formula	space group	case	theory	remark	result	lab value
RbAgTiF6	P312	on the lattice of KAgTiF6	r²SCAN+D3(BJ)-ATM	-	calculated smallest direct gap 2.876 eV	-
H4PbNCl3	R3	+2.25% shear strain between [1-100] and [0001]	DD-RSH-CAM	-	calculated smallest direct gap 4.787 eV	-
bismuth oxyselenide (Bi2O2Se)	I4/mmm	at 2.5 GPa	PBEsol	-	calculated smallest direct gap 1.560 eV	-
GeZr2S3Se3	P3m1	-0.75% biaxial strain in the (10-10) plane	HISS	-	calculated smallest direct gap 1.659 eV	-
germanium(IV) fluoride (GeF4)	I-43m	at 4 GPa	DD-RSH-CAM	-	calculated smallest direct gap 13.13 eV	-
cadmium(II) sulfide (CdS)	P3121	-	B3LYP	doubtful: the cell's symmetry or starting geometry may have kept it from a lower structure	calculated smallest direct gap 2.336 eV	CdS (wurtzite, P63mc): band gap 2.42 eV (at Γ)
Cu4Hg2SiGeS8	Pm	-1% uniaxial strain along [100]	HSE06	-	calculated smallest direct gap 1.477 eV; energy relative to the unstrained cell 0.730 meV/atom; uniaxial stress, positive in tension -1.180 GPa	-
HfRuIrAl	F-43m	+2% uniaxial strain along [111]	HSEsol	-	calculated smallest direct gap 0.559 eV; energy relative to the unstrained cell 6.366 meV/atom; uniaxial stress, positive in tension 6.922 GPa	-
LiTaPtZn	F-43m	-	rSCAN	-	calculated smallest direct gap 1.453 eV	-
4H-SiC	P63mc	+1.5% shear strain between [0001] and [1-100]	RS-DDH	-	calculated smallest direct gap 4.457 eV	unstrained SiC (cubic, F-43m): smallest direct gap 6.0 eV (300 K)
BiAgSeS	P3m1	-	HSE06	-	calculated smallest direct gap 1.301 eV	-
Ga2Al2BP5	R3m	-	r2SCAN	-	calculated smallest direct gap 1.095 eV	-
CdPbTeO6	P312	-	PBEsol	-	calculated smallest direct gap 0.903 eV	-
ceria (cerium(IV) oxide)	-	-	HSE06	-	calculated smallest direct gap 3.647 eV	smallest direct gap 3.27 eV (cubic fluorite, powder, UV-vis absorption)
SrCaBi4O8	Cm	+2.4% biaxial strain in the (100) plane, other dimensions held	LDA	-	calculated smallest direct gap 2.644 eV	-
CdSnSSe	R-3m	on the lattice of PbSnSSe	HSE03	-	calculated smallest direct gap 0.959 eV	-
HfSeH2	R3m	-0.75% biaxial strain in the (0001) plane	HSE06	-	calculated smallest direct gap 1.291 eV; energy relative to the unstrained cell 1.283 meV/atom; mean in-plane stress, positive in tension -2.335 GPa	-
LiBiS2	R-3m	+1.5% biaxial strain in the (0001) plane	GW (G0W0 from PBE)	-	calculated smallest direct gap 1.894 eV	-
Ge2BiGaSe5	Cm	-	PBEsol	-	calculated smallest direct gap 0.822 eV	-
LaGaSe2	P21/m	-	HSE06	-	calculated smallest direct gap 2.149 eV	-
BaSrMgAs2	Cmc21	at 0.5 GPa	r2SCAN	-	calculated smallest direct gap 1.476 eV	-
In2AlN3	I-4m2	+1.5% biaxial strain in the (001) plane	evGW0@PBEsol	-	calculated smallest direct gap 1.197 eV	-
MgCdGe2P4	I-4	on the lattice of MgCdSi2P4	r2SCAN	-	calculated smallest direct gap 1.609 eV	-
sodium hexachlorotitanate(IV) (Na2TiCl6)	P-3m1	-	RS-DDH	-	calculated smallest direct gap 4.657 eV	-
MgZnO2	P-4m2	-2% biaxial strain in the (001) plane	PBEsol	-	calculated smallest direct gap 1.600 eV	MgZnO2 (alloy, P63mc): band gap 4.5 eV (film)
Al3PAs2	P63mc	on the lattice of Ga3PAs2	PBEsol	-	calculated smallest direct gap 1.857 eV	-
SnZn4SSe4	R3m	-	r²SCAN+rVV10	-	calculated smallest direct gap 0.900 eV	-
sinoite (disilicon dinitride oxide)	-	-1.5% biaxial strain in the (010) plane	PBEsol	-	calculated smallest direct gap 5.194 eV	-
IrAlS	Pmn21	on the lattice of IrGaS	DD-r²SCANH	-	calculated smallest direct gap 1.409 eV	-
SnSi3O8	Cmmm	on the lattice of GeSi3O8	r²SCAN-L	-	calculated smallest direct gap 4.878 eV	-
Sc2AlN3	C2/m	on the lattice of Sc2GaN3	GW (G0W0 from PBE)	-	calculated smallest direct gap 2.377 eV	-
ZnCdSn2P2As2	C2	+3% uniaxial strain along [001], other dimensions held	HSE06	-	calculated smallest direct gap 0.712 eV; energy relative to the unstrained cell 6.342 meV/atom; uniaxial stress, positive in tension 2.629 GPa	-